ZrSi₂O₆ (C222, #21) by rigid-ion Morse (force field) => volume per atom 17.7 Å3/atom
NiAgCu4 (R-3m) by MACE-MPA-0 (machine-learned potential) => elastic modulus C11 61.40 GPa, elastic modulus C12 87.36 GPa, elastic modulus C13 81.04 GPa, elastic modulus C33 127.2 GPa, elastic modulus C44 49.57 GPa
ordered Al₀.₂₅Ga₀.₇₅P (P4̄3m, #215), (001) in-plane biaxial strain of +2.4%, no out-of-plane cell relaxation by r²SCAN => hole conductivity effective mass (directional harmonic mean) 0.244 m0, elastic strain energy 14.35 meV atom⁻¹, mean in-plane stress (negative in compression) 4.456 GPa
ordered GaP₀.₅As₀.₅ (Cmm2, #35), under uniaxial strain of -1% in the [100] direction by GFN1-xTB (tight binding) => volume per atom 23.1 Å3/atom
ordered In₀.₅Al₀.₅N (P3m1, #156), (0001)-plane biaxial strain: +0.5% by SevenNet-0 (machine-learned potential) => elastic strain energy 0.670 meV atom⁻¹, mean in-plane stress (negative in compression) 1.603 GPa
HfSn2Te3S2Se, sheet, +0.5% biaxial strain in its plane by PET-MAD-S 1.6 (machine-learned potential) => elastic strain energy 0.458 meV atom⁻¹, mean in-plane stress (σ_xx + σ_yy)/2 (negative in compression) 0.330 N/m
TiNb2V3Co6 (P63mc) by PBE => unit cell dimension a 4.784 Å, lattice constant c 15.86 Å
BaCuB2O5 (C2), +3% biaxial strain in the (001) plane by PBE => unit cell dimension a 6.689 Å, cell length b 9.531 Å, lattice constant c 3.972 Å, mass density 3.995 g/cc, mean NN distance 1.593 Å, d_min(Cu–first shell) 1.971 Å; vs lab value: BaCuB2O5 (C2): a = 6.485, b = 9.165, c = 3.971 Å (on the paper's own axes)
AgScOSe (Pmm2), on the lattice of AgAlOSe by LDA => theoretical energy band gap 0.00 eV
PtZnAl₄ (I422, #97), under uniaxial strain of +1.6% in the [001] direction by LDA => theoretical energy band gap 0.00 eV
ScVAs₂ (R3̄m, #166), (0001)-plane biaxial strain: -0.8% by PBEsol => density of states N(E) averaged over approximately E_F ± 0.2 eV 0.982 states/eV per atom, mean carrier speed at the Fermi energy 2.037 10⁵ m/s, spin polarization near E_F 70.28 %, maximum spin magnetic moment on a single atom 1.504 μB, elastic strain energy 1.271 meV atom⁻¹, mean in-plane stress (negative in compression) -1.253 GPa
ordered NiGe₀.₁₂₅Si₀.₈₇₅ (Cm, #8) by PBEsol => unit cell dimension a 11.12 Å, cell length b 6.688 Å, lattice constant c 5.156 Å, mass density 6.398 g/cc, mean NN distance 2.272 Å, lattice angle β of the conventional cell 90.05 degrees
RbK₅NiBi₅ (Pmmn, #59) by PBE => net magnetization 0.00 Bohr magnetons per atom
Mo2SeTe3 (P3m1), +0.75% biaxial strain in the (0001) plane by HSE06 => theoretical energy band gap 0.92 eV
Cd₂AsCl (P3m1, #156) by MACE-MPA-0 (machine-learned potential) (remark: doubtful: it relaxed to a cell whose proportions differ from the given one's by over 8%) => volume per atom 31.9 Å3/atom
In₇NP₃As₃ (Imm2, #44) by SevenNet-l3i5+D3(BJ) (machine-learned potential) => VRH shear modulus G 27.74 GPa, Young's modulus E in the Hill approximation 72.97 GPa
ZnGa₂S₂Se₂ (Cmm2, #35) by PBE (remark: doubtful) => hole conductivity effective mass (directional harmonic mean) 0.596 m0
BaMnS₃ (P6₃/mmc, #194), ferromagnetic configuration by PBEsol => net magnetization 0.59 Bohr magnetons per atom
Cs₄CdNi₃F₁₂ (R3̄m, #166) by PBEsol+U => net magnetization 0.30 Bohr magnetons per atom
Al₃PAsSb (P3m1, #156), (0001)-plane biaxial strain: -1.5% by r²SCAN => theoretical E_g (direct) 1.149 eV
Mo2SeS3, sheet by HSE06@PBE => theoretical E_g (direct) 2.308 eV
TiSe (titanium monoselenide) (P6₃/mmc, #194), (0001)-plane biaxial strain: -1.2% by SevenNet-l3i5 (machine-learned potential) (remark: without LO-TO splitting) => ω_max(Γ) 213 1/cm
ordered W₀.₅Mo₀.₅SSe (Pm, #6), (001)-plane biaxial strain: -1% by HSE06@PBE => theoretical E_g (direct) 1.562 eV; vs lab value: W0.5Mo0.5SSe (alloy, P63/mmc): optical gap = 1.74 eV (nanostructure, UV-Vis absorbance)
MgZnO2 (P4/mmm), -0.75% biaxial strain in the (001) plane by PBEsol (remark: without LO-TO splitting) => ω_max(Γ) 488 1/cm